{"formula": "FeOCl (iron oxychloride)", "sg": "Pmmn", "case": "ultrathin sheet, N = 2 layers", "xc": "rVV10", "remark": "not the ground state", "density of states within about 0.2 eV of the Fermi level [states/eV per atom]": 0.951, "spin polarisation near the Fermi level [%]": -44.61, "largest spin moment on one atom [μB]": 3.142}
{"formula": "AgGa2", "sg": "P4/mmm", "case": "neutral H interstitial, 24-atom cell, Ga-rich", "xc": "MACE-MPA-0 (machine-learned potential)", "formation energy [eV]": 0.63}
{"formula": "Ru2HgSi (ruthenium mercury silicide)", "sg": "P4/mmm", "case": "neutral antisite Ru on the Si sublattice, 32-atom supercell, referenced to the pure elements", "xc": "PBEsol", "formation energy [eV]": 3.14}
{"formula": "SiC (silicon carbide)", "sg": "I-4m2", "case": "neutral vacancy on the C sublattice, biaxially strained by +1% in the (001) plane, cell of 32 atoms", "xc": "PBEsol", "mean outward shift of the defect site's first shell of neighbours [Å]": -0.012, "largest shift of a host atom [Å]": 0.076}
{"formula": "Li2Sn5 intermetallic", "sg": "P4/mbm", "case": "Bi-for-Sn substitution (site 2 of 2), with 10% bismuth", "xc": "PBE", "remark": "doubtful", "density of states within about 0.4 eV of the Fermi level [states/eV per atom]": 0.324}
{"formula": "Zr5ScGaTe2 (zirconium scandium gallium telluride)", "sg": "Amm2", "xc": "PET-OMat-S (machine-learned potential)", "formation energy [eV per atom]": -0.62}
{"formula": "CuPt-ordered In2AsSb (11-20)", "case": "8.9 Å thin film", "xc": "HSE06", "calculated smallest direct gap [eV]": 1.348, "experiment": "InAs0.50Sb0.50 (alloy, zinc blende, F-43m): band gap 0.11 eV (film, 5 K, magneto-infrared transmission)"}
{"formula": "VSe2", "sg": "P-3m1", "case": "neutral V vacancy, 24-atom cell", "xc": "PBE+D3(BJ)", "density of states within about 0.4 eV of the Fermi level [states/eV per atom]": 0.665, "spin polarisation near the Fermi level [%]": 1.08, "net spin moment of the cell [μB]": 1.094, "largest spin moment on one atom [μB]": 0.296}